DFT results

Calculations on HfAl2SrO6 [I-42m, No. 121] with r2SCAN yield a density of 6.855 g/cm³, a mean distance to the nearest neighbour of 1.975 Å, a lattice constant a of 5.195 Å, a lattice constant c of 7.468 Å and a mean distance from the Hf site to its 4 nearest neighbours of 2.100 Å. With PBE, we obtain for In2SbP [P-4m2] a density of 5.087 g/cm³, a mean distance to the nearest neighbour of 2.684 Å, a lattice constant a of 4.446 Å, a lattice constant c of 6.313 Å and a mean distance from the Sb site to its 4 nearest neighbours of 2.821 Å. With r2SCAN, we obtain for Zr2SiGeO8 [Imm2, No. 44] a density of 5.302 g/cm³, a mean distance to the nearest neighbour of 1.856 Å, a lattice constant a of 6.449 Å, a lattice constant b of 6.528 Å, a lattice constant c of 6.117 Å and a mean distance from the Zr site to its 6 nearest neighbours of 2.083 Å. Calculations on HfSi2O6 [C222, No. 21] with PBE yield a density of 3.541 g/cm³, a mean distance to the nearest neighbour of 1.664 Å, a lattice constant a of 5.210 Å, a lattice constant b of 9.892 Å, a lattice constant c of 6.016 Å and a mean distance from the Hf site to its 4 nearest neighbours of 1.941 Å. With PBEsol, we obtain for BiAuBa [P6_3/mmc, No. 194] a density of 9.509 g/cm³, a mean distance to the nearest neighbour of 3.090 Å, a lattice constant a of 4.878 Å, a lattice constant c of 9.209 Å and a mean distance from the Au site to its 3 nearest neighbours of 2.816 Å. In experiments on BiAuBa (P63/mmc), a = 4.886, c = 9.241 Å (diffraction). With r2SCAN+D3(BJ), we obtain for LaTe2 [P6_3/mmc, No. 194] a density of 5.781 g/cm³, a mean distance to the nearest neighbour of 3.211 Å, a lattice constant a of 4.855 Å, a lattice constant c of 11.09 Å and a shortest distance from La to another atom of 3.228 Å. In experiments on LaTe2 (Fe2As structure, P4/nmm), the density is 6.82 g/cm³. Calculations on Ge3SnO8 [P2/m] with PBEsol yield a density of 6.366 g/cm³, a mean distance to the nearest neighbour of 1.911 Å, a lattice constant a of 4.500 Å, a lattice constant b of 2.975 Å, a lattice constant c of 9.052 Å and a β of the conventional cell of 90.33 °. With r2SCAN, we obtain for LaLi3 [P4/mmm, No. 123] a density of 2.397 g/cm³ and a lattice constant c of 5.360 Å. Calculations on TiSb [F-43m] with r2SCAN yield a density of 4.632 g/cm³, a mean distance to the nearest neighbour of 2.703 Å, a lattice constant a of 6.242 Å and a shortest distance from Ti to another atom of 2.703 Å. Calculations on AlScO3 [R3m, No. 160] with r2SCAN yield a density of 3.827 g/cm³, a mean distance to the nearest neighbour of 1.912 Å, a lattice constant a of 3.207 Å, a lattice constant c of 17.52 Å and a mean distance from the Sc site to its 6 nearest neighbours of 2.125 Å. In experiments on AlScO3 (perovskite, Pnma), the density is 4.28 g/cm³. Calculations on Co2Hf [Fd-3m, No. 227] ((001) biaxial strain, ε = -1%) with PBEsol yield a density of 12.73 g/cm³, a mean distance to the nearest neighbour of 2.514 Å, a shortest distance from Co to its first shell of neighbours of 2.376 Å, a longest distance from Co to its first shell of neighbours of 2.399 Å and a strain normal to the (001) plane of 0.904 %. Calculations on h-ScN (hexagonal wurtzite as starting point) with PBE yield a density of 3.623 g/cm³, a mean distance to the nearest neighbour of 2.150 Å, a lattice constant a of 3.724 Å, a lattice constant c of 4.499 Å and a shortest distance from Sc to another atom of 2.150 Å. Measurements on ScN (phase not stated) find a density of 4.21 g/cm³ (theoretical density, cubic). Calculations on BiAl2Ni6Sb [Pmm2, No. 25] with r2SCAN yield a density of 8.360 g/cm³, a mean distance to the nearest neighbour of 2.391 Å, a lattice constant a of 4.131 Å, a lattice constant b of 4.912 Å, a lattice constant c of 7.213 Å and a mean distance from the Al site to its 8 nearest neighbours of 2.619 Å. With r2SCAN, we obtain for TiSnO3 [Imma, No. 74] a density of 5.905 g/cm³, a mean distance to the nearest neighbour of 2.068 Å, a lattice constant a of 5.560 Å, a lattice constant b of 7.675 Å, a lattice constant c of 5.657 Å and a mean distance from the Sn site to its 12 nearest neighbours of 2.785 Å. With rev-vdW-DF2, we obtain for skippenite (Bi2Se2Te) a density of 7.589 g/cm³, a mean distance to the nearest neighbour of 2.968 Å, a lattice constant a of 4.265 Å, a lattice constant c of 29.31 Å and a mean distance from the Bi site to its 6 nearest neighbours of 3.075 Å. As measured, it has a density of 7.94 g/cm³ (tetradymite structure, from X-ray cell) and a = 4.218, c = 29.24 Å (tetradymite type). With PBEsol, we obtain for Al2MgO4 [Imma, No. 74] a density of 3.614 g/cm³, a mean distance to the nearest neighbour of 1.847 Å, a lattice constant a of 5.661 Å, a lattice constant b of 5.730 Å, a lattice constant c of 8.061 Å and a mean distance from the Al site to its first shell of neighbours of 1.884 Å. Experiment gives Al2MgO4 (spinel, Fd-3m) a density of 3.6 g/cm³ (298 K).